Relaxed structures from a DFT study of Rh on Dy's site in Dy2O3 (Ia-3)

They can include metastable forms and reference structures, such as a clean host or a free molecule. Learned potentials proposed many of the starting structures, and made any amorphous part.

A periodic cell (Dy31O48Rh, charge -4), relaxed in DD-RSH-CAM with forces of up to 0.14 eV/Å left:
80
Lattice="0 0 -10.5989 0 10.5989 0 10.5989 0 0" pbc="T T T"
Dy 5.253 5.28 -10.597
Dy 7.918 7.597 -10.597
Dy 2.582 2.904 -10.507
Dy 2.587 8.361 -10.545
Rh 1.295 0.256 -10.25
O 4.034 1.508 -9.575
O 6.778 3.927 -9.58
O 1.466 6.666 -9.553
O 8.834 9.048 -9.331
O 1.026 3.886 -9.21
O 6.306 6.764 -9.222
O 4.32 9.139 -9.22
O 6.66 1.005 -9.134
O 9.288 1.726 -9.09
O 3.931 4.278 -9.052
O 9.189 6.262 -9.141
O 1.411 9.348 -8.802
Dy 5.365 2.649 -8.293
Dy 10.503 7.96 -8.289
Dy 2.953 0.122 -8.084
Dy 8.302 0.037 -8.003
Dy 2.282 5.32 -7.963
Dy 7.606 5.268 -7.973
Dy 0.04 2.568 -7.694
Dy 5.296 7.99 -7.613
O 9.23 4.232 -6.809
O 3.922 6.357 -6.804
O 6.658 9.583 -6.781
O 1.395 1.04 -6.722
O 4.26 1.546 -6.661
O 1.005 6.773 -6.674
O 6.37 3.82 -6.642
O 9.541 9.094 -6.618
O 6.786 6.668 -6.361
O 3.798 9.219 -6.352
O 9.126 1.371 -6.285
O 1.515 3.927 -6.346
Dy 2.618 2.286 -5.274
Dy 7.968 2.972 -5.295
Dy 5.279 5.299 -5.304
Dy 10.589 5.263 -5.332
Dy 2.62 7.62 -5.337
Dy 7.928 8.303 -5.313
Dy -0.001 10.594 -5.294
Dy 5.241 10.593 -5.315
O 6.743 1.376 -4.288
O 9.052 6.63 -4.304
O 1.466 9.208 -4.313
O 3.779 3.942 -4.247
O 6.303 9.078 -3.965
O 1.006 1.486 -3.941
O 9.54 3.817 -3.937
O 1.359 6.301 -3.852
O 4.228 6.796 -3.945
O 3.883 1.026 -3.798
O 6.641 4.242 -3.803
O 9.194 9.524 -3.804
Dy 5.245 2.631 -2.989
Dy 10.584 7.915 -3.032
Dy 7.586 0.008 -2.669
Dy 8.268 5.291 -2.655
Dy 2.963 5.316 -2.611
Dy 2.256 10.517 -2.546
Dy 10.584 2.626 -2.299
Dy 5.284 7.936 -2.318
O 9.044 1.256 -1.74
O 1.252 8.754 -1.573
O 4.004 9.54 -1.571
O 1.359 4.312 -1.481
O 6.63 6.299 -1.516
O 6.268 1.475 -1.41
O 4.225 3.8 -1.372
O 9.498 6.798 -1.41
O 1.585 1.522 -1.245
O 6.803 9.201 -1.087
O 9.086 3.981 -1.048
O 3.808 6.678 -1.03
Dy 7.976 2.288 -0.054
Dy 5.28 0.003 -0.032
Dy 0.001 5.328 -0.024

A periodic cell (Dy31O48Rh, charge +4, net moment 4 μB), relaxed in DD-RSH-CAM with forces of up to 0.14 eV/Å left:
80
Lattice="0 0 -10.5989 0 10.5989 0 10.5989 0 0" pbc="T T T"
Dy 7.971 2.28 -10.552
Dy 10.589 5.295 -10.587
Dy 5.307 10.588 -10.589
Dy 2.66 2.995 -10.542
O 9.329 9.398 -9.869
O 3.843 1.38 -9.576
O 6.832 3.908 -9.57
O 1.498 6.737 -9.561
O 9.85 1.282 -9.39
O 6.353 6.81 -9.255
O 1.205 9.85 -9.325
O 1.048 3.835 -9.212
O 4.154 9.11 -9.238
O 6.736 1.043 -9.105
O 3.925 4.244 -9.131
O 9.237 6.453 -9.109
Dy 5.32 2.667 -8.282
Dy 0.034 7.942 -8.311
Dy 3 0.054 -7.96
Dy 7.636 5.319 -7.97
Dy 8.312 10.566 -7.952
Dy 2.336 5.322 -7.938
Dy 0.06 2.66 -7.612
Dy 5.278 7.958 -7.636
O 1.36 1.007 -6.78
O 9.255 4.236 -6.825
O 3.94 6.351 -6.771
O 6.678 9.573 -6.825
O 4.232 1.483 -6.691
O 6.359 3.831 -6.68
O 1.049 6.822 -6.688
O 9.552 9.099 -6.746
O 9.099 1.361 -6.453
O 6.799 6.69 -6.376
O 3.782 9.248 -6.354
O 1.53 3.907 -6.331
Dy 5.303 0.005 -5.304
Dy 2.586 2.214 -5.334
Dy 7.949 2.968 -5.328
Dy 0 5.296 -5.3
Dy 5.395 5.376 -5.328
Dy 2.657 7.614 -5.273
Dy 7.944 8.287 -5.335
Dy 10.574 10.574 -5.302
O 3.681 3.966 -4.285
O 9.095 6.673 -4.25
O 6.834 1.335 -4.227
O 1.5 9.236 -4.149
O 1.012 1.468 -3.875
O 9.549 3.768 -3.918
O 4.23 6.735 -3.904
O 6.346 9.097 -3.925
O 3.907 1.149 -3.762
O 6.637 4.223 -3.811
O 1.345 6.358 -3.775
O 9.214 9.543 -3.84
Dy 10.53 7.931 -2.996
Dy 5.413 2.596 -2.905
Dy 8.275 5.267 -2.663
Dy 7.619 10.508 -2.659
Dy 2.28 0.039 -2.646
Dy 2.927 5.369 -2.549
Dy 10.566 2.657 -2.294
Dy 5.272 7.941 -2.321
O 1.351 4.161 -1.48
O 6.677 6.356 -1.505
O 3.864 9.572 -1.503
O 6.468 1.488 -1.361
O 4.222 3.799 -1.426
O 9.558 6.751 -1.385
O 9.395 0.749 -1.281
O 0.75 9.33 -1.216
O 9.101 3.856 -1.044
O 3.768 6.712 -1.007
O 6.762 9.212 -1.041
O 1.271 1.209 -0.751
Dy 7.936 7.596 -0.069
Rh 10.595 0 -0.006
Dy 5.313 5.299 -0.006
Dy 2.636 8.339 -0.023

A periodic cell (Dy31O48Rh, charge -1, atomic moments summing to 1 μB), relaxed in r2SCAN:
80
Lattice="0 0 -10.5989 0 10.5989 0 10.5989 0 0" pbc="T T T"
Dy 2.619 2.963 -10.588
Dy 2.61 8.331 -10.558
O 6.8 3.917 -9.567
O 1.498 6.644 -9.567
O 9.181 9.238 -9.606
O 3.816 1.374 -9.549
O 9.601 1.458 -9.29
O 1.048 3.808 -9.22
O 6.353 6.8 -9.232
O 4.295 9.11 -9.223
O 6.699 1.034 -9.117
O 3.929 4.245 -9.096
O 9.217 6.344 -9.117
O 1.482 9.416 -8.941
Dy 5.319 2.641 -8.303
Dy 0.02 7.96 -8.304
Dy 7.611 5.295 -7.968
Dy 8.352 10.588 -8.013
Dy 2.307 5.299 -7.949
Dy 2.995 10.591 -7.946
Dy 0.013 2.62 -7.638
Dy 5.306 7.955 -7.609
O 1.383 1.049 -6.776
O 9.235 4.243 -6.815
O 3.926 6.346 -6.79
O 6.687 9.56 -6.817
O 4.268 1.516 -6.654
O 6.349 3.805 -6.676
O 1.048 6.782 -6.662
O 9.56 9.102 -6.681
O 9.111 1.369 -6.37
O 1.494 3.918 -6.346
O 6.799 6.664 -6.349
O 3.812 9.223 -6.328
Dy 2.646 2.301 -5.284
Dy 7.955 2.985 -5.308
Dy 5.297 5.298 -5.299
Dy 10.596 5.298 -5.3
Dy 2.64 7.612 -5.293
Dy 7.947 8.295 -5.315
Dy 5.297 10.598 -5.3
Dy 10.596 10.598 -5.3
O 6.782 1.374 -4.272
O 3.796 3.932 -4.251
O 9.1 6.679 -4.254
O 1.484 9.228 -4.229
O 1.034 1.495 -3.918
O 9.546 3.814 -3.936
O 4.245 6.792 -3.923
O 6.325 9.081 -3.945
O 3.908 1.036 -3.784
O 6.668 4.25 -3.809
O 1.36 6.353 -3.785
O 9.211 9.548 -3.823
Dy 5.288 2.641 -2.99
Dy 10.581 7.976 -2.963
Dy 7.598 0.005 -2.655
Dy 8.286 5.299 -2.651
Dy 2.243 0.01 -2.586
Dy 2.983 5.3 -2.631
Dy 10.573 2.636 -2.295
Dy 5.276 7.956 -2.297
O 9.111 1.18 -1.659
O 1.377 4.252 -1.481
O 6.665 6.351 -1.503
O 3.896 9.562 -1.483
O 6.301 1.487 -1.376
O 4.241 3.796 -1.367
O 9.546 6.789 -1.38
O 0.996 9.136 -1.312
O 6.779 9.222 -1.051
O 1.411 1.356 -0.991
O 9.095 3.953 -1.034
O 3.794 6.679 -1.033
Dy 7.986 2.266 -0.041
Dy 5.296 5.298 0
Dy 10.595 5.298 0
Dy 7.975 7.632 -0.012
Dy 5.297 10.598 -0.001
Rh 10.594 10.594 -0.003
